First-principles data

We ran r2SCAN on the Vac_Zn^× defect (site 2 of 2) in MgCdZn4O6 in P3, #143 (36-atom supercell) and found that its net spin moment of the cell is 2 μB and its largest spin moment on one atom is 0.329 μB. When a (10-11) slab of Y3Se2 in R-3c, #167 (thickness t = 11.3 Å) is calculated with HISS, the computed band gap is 0.00 eV. When a (100) slab of Sr2ScO3Cl in P4/nmm, #129 (thickness t = 4.1 Å) is calculated with r2SCAN, the ionization energy is 5.55 eV. When the Vac_Cu^× defect (site 2 of 2) in Cu3AlS4 in I-42m, #121 (40-atom supercell, referenced to the pure elements) is calculated with r2SCAN, the formation energy is 1.88 eV. When the H_i^× defect in Pt5GaAs in P4/mmm, #123 (28-atom supercell) is calculated with r2SCAN, the density of states within about 0.4 eV of the Fermi level is 0.288 states/eV per atom. When the Mn_Si defect in Si2CN4 in Aea2, #41 (with 25% manganese) is calculated with HSE06, the computed widest gap near the Fermi level is 1.524 eV, the computed gap between filled and empty levels is 1.524 eV and the net spin moment of the cell is 3 μB. We ran LDA on GaBP2 in P-4m2, #115 and found that its computed widest gap near the Fermi level is 0.348 eV and its computed gap between filled and empty levels is 0.348 eV. We ran BLYP on a (110) slab of Ta3In in P4/mmm, #123 (thickness t = 4.8 Å) (remark: doubtful: it includes the strain energy of another functional's geometry) and found that its surface energy is 1.26 J/m2. When the O_F defect in barium hexafluoridorhodate(IV) (BaRhF6) in R-3m, #166 (on 1 of 18 sublattice sites) is calculated with r2SCAN, the lattice constant a is 7.486 Å, the lattice constant c is 7.221 Å, the mean distance from the doped site to its nearest neighbour is 1.736 Å and the change in volume per atom is 0.647 %. When Pt4Pd5In4 in P-1, #2 is calculated with r2SCAN, the lattice constant a is 4.116 Å, the lattice constant b is 7.492 Å and the lattice constant c is 7.493 Å. We ran HSE06 on a (100) slab of V4NiGa in Cmmm, #65 (thickness t = 9.8 Å) (remark: doubtful: it includes the strain energy of another functional's geometry) and found that its surface energy is 2.56 J/m2. When a (11-20) slab of Pt2NiGe4 in R-3m, #166 (thickness t = 7.8 Å) is calculated with r2SCAN, the density of states within about 0.2 eV of the Fermi level is 0.448 states/eV per atom. When Pd12CuIn3 in P4/mmm is calculated with vdW-DF-cx, the density of states within about 0.4 eV of the Fermi level is 0.800 states/eV per atom. When L12 Fe3Pt in Pm-3m, #221 is calculated with HSE12s, the largest spin moment on one atom is 3.361 μB. Measurements on it find an ordered moment of 2.7 μB (for Fe). When the Vac_Ge^× defect (site 4 of 6) in SnGe11 in P-4m2, #115 (24-atom supercell) is calculated with r2SCAN, the mean outward shift of the defect site's first shell of neighbours is -0.106 Å and the largest shift of a host atom is 0.125 Å. When the Vac_Sb^× defect in Ca2Au2AsSb in P3m1, #156 (24-atom supercell, referenced to the pure elements) is calculated with OFR2 (remark: doubtful: it includes the strain energy of another functional's geometry), the formation energy is 1.18 eV.